First-principles data

At the DFT-LDA level, a two-dimensional crystal of β-InSe (layer count 2) shows a calculated band gap of 1.04 eV. Measurements on bulk InSe (P63/mmc) find a band gap of 1.34 eV (12 K, photoluminescence).
According to WC, a Se substitutional on Br in hexagonal Ti2PBr [#187] (25% Se-doped, at a (0001) biaxial strain of +2% (ordered structure's axes)) has a DOS within ~0.4 eV of EF of 0.845 states/eV per atom.
According to PBEsol+D3(BJ), a neutral P-on-Ga antisite (site 2 of 5) in trigonal Ga5AlP6 [#156] (36-atom cell, chemical potentials of the pure elements) (remark: doubtful: it includes the strain energy of another functional's geometry) has a formation energy of 2.57 eV.
At the HSE06@PBE level, a neutral missing Hf atom in a sheet of HfZrPtS6 (36-atom supercell) shows an E_vac − E_VBM of 7.00 eV.
At the DFT-LDA level, a (001) slab of α-cristobalite SiO2 (7.1 Å thick) (remark: doubtful: it includes the strain energy of another functional's geometry) shows a surface energy of 2.18 J/m2. In experiments on SiO2 (phase not stated), the mean surface energy is 0.287 J/m².
At the GGA-PBE level, a Br substitutional on S (4-fold site) in a sheet of CaBiS2F (25% Br substitution) (remark: doubtful) shows a vacuum work function of 5.75 eV.
At the SevenNet-l3i5 (machine-learned potential) level, a (110) slab of cubic EuO [#225] (8.8 Å thick) shows a surface energy of 1.02 J/m2.
At the GGA-PBE level, an As substitutional on Si in tetragonal SrAg2Si2 [#139] (1-in-10 replacement) shows a unit-cell edge length a of 4.417 Å, a length of lattice vector c of 10.62 Å, an average nearest-neighbor distance at the doped site of 2.418 Å and a volumetric strain based on volume per atom of 1.029 %.
According to GGA-PBEsol, rhombohedral ScBiGa2O6 [#146] has an atomic volume of 11.3 Å³ per atom.
According to PBE+D3(BJ), rhombohedral ordered Ge0.5Si0.5CrTe3 [#146] has an enthalpy of formation of -0.18 eV/atom.
According to RPBE, a (100) slab of tetragonal ordered Hg0.2Mg0.8Te [#82] (5.1 Å thick) has an EA of 3.43 eV.
According to r²SCAN, a Fe substitutional on Cu in rhombohedral IrCo2CuAl4 [#166] (1-in-4 replacement) has a DOS within ~0.4 eV of EF of 0.402 states/eV per atom.
At the PBEsol+U+D3 level, rhombohedral AgCu3O2 [#166] shows a harmonic average of the effective mass of holes over crystal directions of 1.473 m_0, an isotropic shear modulus μ (Hill approximation) of 6.69 GPa, an E_VRH of 19.64 GPa, an elastic modulus C11 of 104.8 GPa and an elastic modulus C12 of 84.16 GPa.
At the DFT-LDA level, a (11-20) slab of CuPt-ordered In0.5Ga0.5Sb [#160] (6.8 Å thick) shows an EA of 4.54 eV.
At the rev-vdW-DF2 level, the (10-10) surface of VTaC2 [R-3m] (4.4 Å film) (remark: doubtful: it includes the strain energy of another functional's geometry) shows a surface energy of 4.02 J/m2.
According to PBE+D3(BJ), a two-dimensional crystal of monoclinic ordered Na0.5Li0.5NbBr6 [#7] (number of layers: 1) has a harmonic average of the effective mass of holes over crystal directions of 1.444 m_0.
According to GGA-PBEsol, a (0001) slab of δ-Al3Ni2 [#164] (9.7 Å thick) has a vacuum work function of 4.08 eV.
At the MACE-MPA-0 (machine-learned potential) level, orthorhombic ordered W0.5Mo0.5Si2 [#65] (remark: without LO-TO splitting) shows a maximum zone-center phonon frequency (no LO-TO splitting) of 394 cm⁻¹.
At the GLLB-SC level, a two-dimensional crystal of ordered Hf0.75Zr0.25Se0.25S1.75 (remark: doubtful) shows an electron band mass of 0.49 m_0.
According to vdW-DF-C09, a neutral missing Sb atom (next to 3 Al and 1 In) in trigonal In4Al2P3Sb3 [#156] (36-atom cell, chemical potentials of the pure elements) (remark: doubtful: it includes the strain energy of another functional's geometry) has a formation energy of 2.85 eV.
According to GGA-PBE, rhombohedral Al5P3N2 [#160] has an enthalpy of formation of -0.61 eV/atom.
At the GGA-PBEsol level, a (100) slab of orthorhombic La3Sc [#44] (9.0 Å thick) shows a surface energy of 0.94 J/m2.
At the DFT-LDA level, Y4CaCdSe8 [F-43m] shows an enthalpy of formation of -1.69 eV/atom.
According to r²SCAN, Ga substituting for Si in NaAlSi [P4/nmm] (1 in 8) has a substitution energy of 0.20 eV.
At the GGA-PBE level, a (11-20) slab of trigonal Cs2PtC2 [#164] (8.6 Å thick) shows an E_vac − E_VBM of 2.07 eV.
According to r²SCAN, a (100) slab of orthorhombic ordered Hf0.75Zr0.25N [#44] (7.8 Å thick) (remark: doubtful: it includes the strain energy of another functional's geometry) has a surface energy of 2.78 J/m2.
According to LDA (VWN), a two-dimensional crystal of rhombohedral ScSbSeTe2 [#160] (number of layers: 1) has a calculated band gap of 0.79 eV.
At the GGA-PBE level, Nb substituting for Zr in ZrTiN2 [R-3m] (1 in 7) (remark: doubtful: it includes the strain energy of another functional's geometry) shows a substitution energy of 1.30 eV.
According to PBE0@PBE, a two-dimensional crystal of 2H-SnS2 [#164] (layer count 2) has a calculated minimum direct band gap of 3.246 eV. Measurements on bulk SnS2 (CdI2 type (C6), P-3m1) find a smallest direct gap of 2.88 eV (direct transition, optical absorption).
According to PET-OMAD-S (machine-learned potential), a (001) slab of orthorhombic perovskite NaTaO3 [#62] (11.1 Å thick) has a surface energy of 1.11 J/m2.
At the GGA-PBE level, a (010) slab of β-NaFeO2-type MgSiN2 (16.2 Å thick) shows a calculated band gap of 3.00 eV. Measurements on bulk MgSiN2 (wurtzite-type superstructure, orthorhombic, Pna21) find a band gap of 5.6 eV (powder, X-ray absorption and emission spectroscopy).
At the GGA-PBEsol level, a (110) slab of monoclinic Lu2Si2O7 [#12] (10.6 Å thick) shows an EA of 2.56 eV.